First-principles data

AgC₂N₃ (Pnma), -3% biaxial strain in the (001) plane by GGA-PBEsol => volume 14.8 Å³ per atom; vs observed: unstrained AgC2N3 (Pnma): volume 14.53 Å³/atom (diffraction)
Mo₂PtSe₄Te₂ (P-6m2) by HSE06+D3(BJ) => calculated band gap 0.00 eV